Calculated properties

We ran r²SCAN+U on Sr$_{3}$Fe$_{2}$O$_{5}$ (Immm) and found that its shear modulus is 61 GPa and its Young's modulus E is 154 GPa.
When PrInS$_{2}$ (R$\bar{3}$m) is calculated with r²SCAN+rVV10, the shear modulus is 24 GPa and the Young's modulus E is 60 GPa.
We ran r²SCAN+rVV10 on Ca$_{2}$Zn$_{3}$Ga$_{5}$ (Ibam) and found that its shear modulus is 39 GPa and its Young's modulus E is 99 GPa.
We ran r2SCAN on Zr6CO2 (P-31m) and found that its shear modulus is 68 GPa and its Young's modulus E is 180 GPa.
When CeBi3Se6 (P21/m) is calculated with r²SCAN+rVV10, the shear modulus is 16 GPa and the Young's modulus E is 43 GPa.
When Ti$_{4}$VSi$_{3}$ (P$\bar{3}$1m) is calculated with r2SCAN, the shear modulus is 101 GPa and the Young's modulus E is 250 GPa.
We ran r²SCAN+rVV10 on H$_{5}$BNCl (Cmc2$_{1}$) and found that its shear modulus is 8 GPa and its Young's modulus E is 19 GPa.
We ran r2SCAN on Nb$_{4}$B$_{3}$C$_{2}$ (Cmcm) and found that its shear modulus is 208 GPa and its Young's modulus E is 505 GPa.
We ran r²SCAN+rVV10 on Ag$_{2}$MgSnTe$_{4}$ (I$\bar{4}$2m) and found that its shear modulus is 12 GPa and its Young's modulus E is 33 GPa.
When CaInCrS$_{4}$ (Imma) is calculated with r2SCAN, the shear modulus is 15 GPa and the Young's modulus E is 42 GPa.
We ran r2SCAN on MgPt$_{6}$Cu (Fm$\bar{3}$m) and found that its shear modulus is 78 GPa and its Young's modulus E is 209 GPa.
When scandium thiophosphate (P$\bar{1}$) is calculated with r²SCAN+rVV10, the shear modulus is 15 GPa and the Young's modulus E is 37 GPa.
We ran r2SCAN on NbPd$_{2}$Pt (Pmmn) and found that its shear modulus is 77 GPa and its Young's modulus E is 207 GPa.
We ran r²SCAN+rVV10 on PbSi$_{7}$ (P$\bar{4}$3m) and found that its shear modulus is 54 GPa and its Young's modulus E is 134 GPa.
We ran PBEsol on BaNi$_{3}$Si$_{2}$ (P6$_{3}$/mmc) and found that its shear modulus is 39 GPa and its Young's modulus E is 105 GPa.
When Zr$_{5}$NbC$_{5}$ (C2/m) is calculated with PBEsol, the shear modulus is 147 GPa and the Young's modulus E is 361 GPa.
When C12A7 (I$\bar{4}$) is calculated with r2SCAN, the shear modulus is 54 GPa and the Young's modulus E is 138 GPa.
We ran r2SCAN on Sr$_{3}$AlO (Pm$\bar{3}$m) and found that its shear modulus is 30 GPa and its Young's modulus E is 74 GPa.
When Nb$_{4}$GeC$_{3}$ (P6$_{3}$/mmc) is calculated with r2SCAN, the shear modulus is 132 GPa and the Young's modulus E is 334 GPa.
We ran r²SCAN+rVV10 on Ta2MnAl3 (R-3m) and found that its shear modulus is 128 GPa and its Young's modulus E is 304 GPa.
We ran r2SCAN on Dy$_{5}$Mo$_{2}$O$_{12}$ (C2/m) and found that its shear modulus is 80 GPa and its Young's modulus E is 209 GPa.
When ScHf (P$\bar{6}$m2) is calculated with r2SCAN, the shear modulus is 51 GPa and the Young's modulus E is 127 GPa.
Measurements on SmPO4 (P21/c) find a shear modulus of 62 GPa (polycrystal) and a Young's modulus of 160 GPa (polycrystal). When monazite-type samarium phosphate is calculated with r2SCAN, the shear modulus is 65 GPa and the Young's modulus E is 168 GPa.
We ran r2SCAN on MoPt$_{5}$ (C2/m) and found that its shear modulus is 101 GPa and its Young's modulus E is 271 GPa.
When BaMn$_{2}$O$_{3}$ (Immm) is calculated with r2SCAN, the shear modulus is 49 GPa and the Young's modulus E is 130 GPa.
We ran r2SCAN on Sr$_{6}$Al$_{7}$O$_{16}$ (I$\bar{4}$3d) and found that its shear modulus is 50 GPa and its Young's modulus E is 129 GPa.
When Ga$_{8}$Te$_{12}$Se$_{3}$ (C2/c) is calculated with r²SCAN+rVV10, the shear modulus is 20 GPa and the Young's modulus E is 48 GPa.
We ran r2SCAN on ZnNi$_{2}$SbO$_{6}$ (R3) and found that its shear modulus is 69 GPa and its Young's modulus E is 185 GPa.
When ordered In$_{1.75}$Ga$_{0.1875}$Al$_{0.0625}$O$_{3}$ (P$\bar{1}$) is calculated with r2SCAN, the shear modulus is 68 GPa and the Young's modulus E is 181 GPa.
When VMo$_{4}$Ge$_{3}$ (I4/mcm) is calculated with r2SCAN, the shear modulus is 110 GPa and the Young's modulus E is 284 GPa.
We ran r2SCAN on O3-NaTiO$_{2}$ and found that its shear modulus is 85 GPa and its Young's modulus E is 209 GPa.
We ran r2SCAN on SrCu$_{2}$Sn$_{2}$ (C2/m) and found that its shear modulus is 34 GPa and its Young's modulus E is 87 GPa.